Simulation summary

[rev-vdW-DF2] MnSe₅F (P1, No. 1): mean atomic volume = 24 Å³ per atom
[r²SCAN+D3(BJ)] C₈H₇ClO₂Ru (P1̄, No. 2): mean atomic volume = 12 Å³ per atom
[DFT-PBEsol] La₄Ti₃O₁₂ (R3̄, No. 148): mean atomic volume = 12 Å³ per atom; vs expt.: volume 12.33 Å³/atom (diffraction)
[DFT-PBEsol] Ba2Zn7Ge (P-4m2): mean atomic volume = 21 Å³ per atom
[GAM] Ba₂LaCoO₆ (Fm3̄m, No. 225), under biaxial strain of +2% in the (001) plane: mean atomic volume = 16 Å³ per atom
[DFT (LDA)] MnAl4 (I4/m) (remark: doubtful: it relaxed to a cell whose proportions differ from the given one's by over 8%): mean atomic volume = 13 Å³ per atom
[DFT (r2SCAN)] K2SrTa2O7 (I4/mmm), -3% uniaxial strain along [110]: mean atomic volume = 14 Å³ per atom; vs expt.: unstrained K2SrTa2O7 (I4/mmm): volume 14.42 Å³/atom (diffraction)
[DFT (r2SCAN)] ErP (Fm-3m), +3.6% biaxial strain in the (110) plane (remark: not the ground state): mean atomic volume = 23 Å³ per atom
[DFT (r2SCAN)] Pb3Zn2STe4 (R3m), at 1.5 GPa: mean atomic volume = 29 Å³ per atom
[vdW-DF3-opt2] C₁₈H₈N₄O₂ (C2/m, No. 12), under 1 GPa: mean atomic volume = 9 Å³ per atom; vs expt.: C18H8N4O2 (C2/m) at ambient pressure: volume 10.04 Å³/atom (296 K, diffraction)
[DFT (r2SCAN)] CsTaAs2O8 (C2/m), -1% biaxial strain in the (010) plane: mean atomic volume = 18 Å³ per atom
[DFT (r2SCAN)] Ga₄AlAs₃Sb₂ (Imm2, No. 44), under biaxial strain of +1.5% in the (100) plane: mean atomic volume = 26 Å³ per atom
[DFT-PBEsol] Cs₂Cu₂SnTe₄ (C222, No. 21): mean atomic volume = 33 Å³ per atom
[r²SCAN+D3(BJ)] Ba5Ga5Sn (P-6m2), +2.4% biaxial strain in the (0001) plane: mean atomic volume = 31 Å³ per atom
[SevenNet-l3i5 (machine-learned potential)] InAlSe2 (C2/c) (remark: doubtful: it relaxed to a cell whose proportions differ from the given one's by over 8%): mean atomic volume = 28 Å³ per atom
[DFT (r2SCAN)] InGaB₂As₄ (P1, No. 1), under biaxial strain of +0.75% in the (001) plane: mean atomic volume = 19 Å³ per atom
[PBEsol+D3(BJ)] alpha-tetrafluoromethane (C2/c, No. 15), under 3 GPa: mean atomic volume = 10 Å³ per atom; vs expt.: CF4 (C2/c) at ambient pressure: volume 13.32 Å³/atom (diffraction)
[hybrid DFT (HSE06)] BaSrMg₂In₆ (C222, No. 21), under biaxial strain of -4.5% in the (001) plane: mean atomic volume = 27 Å³ per atom
[DFT-PBEsol] HfAuB₄ (P6/mmm, No. 191): mean atomic volume = 10 Å³ per atom
[hybrid DFT (HSE06)] CdZn₃Se₃Te (Imm2, No. 44): mean atomic volume = 26 Å³ per atom
[hybrid DFT (HSE06)] Mg₂CdHg₂Te₅ (C2, No. 5): mean atomic volume = 35 Å³ per atom
[hybrid DFT (HSE06)] ZnAl2GeO6 (R3): mean atomic volume = 9 Å³ per atom
[DFT-PBEsol] Mn₂Rh₄NiPd (Cmmm, No. 65): mean atomic volume = 13 Å³ per atom
[r²SCAN+SOC] Y₂W (I4/mmm, No. 139), under 2 GPa: mean atomic volume = 26 Å³ per atom
[DFT-PBEsol] MgMnSi (P4/nmm, No. 129), +1.2% uniaxial deformation along [001]: mean atomic volume = 15 Å³ per atom
[revTPSS] Sn2SiGe2 (R3m): mean atomic volume = 27 Å³ per atom
[DFT-PBEsol] L12 trinickel aluminide, -1.6% uniaxial deformation along [111]: mean atomic volume = 11 Å³ per atom
[hybrid DFT (HSE06)] Cd₂CoPtN (P4/mmm, No. 123): mean atomic volume = 15 Å³ per atom
[DFT (r2SCAN)] Y₃PdNiCuSi₃ (P6̄, No. 174), under biaxial strain of -2.4% in the (0001) plane: mean atomic volume = 17 Å³ per atom
[DFT (r2SCAN)] LiIn₂S₃I (Cm, No. 8): mean atomic volume = 27 Å³ per atom
[r²SCAN+D3(BJ)] C₅H₁₃Cl₃N₂Zn (P2₁, No. 4) (remark: doubtful: the cell isn't fully relaxed): mean atomic volume = 11 Å³ per atom; vs expt.: volume 11.21 Å³/atom (293 K, diffraction)
[r²SCAN-L] CoNi3Ge2 (P4mm): mean atomic volume = 12 Å³ per atom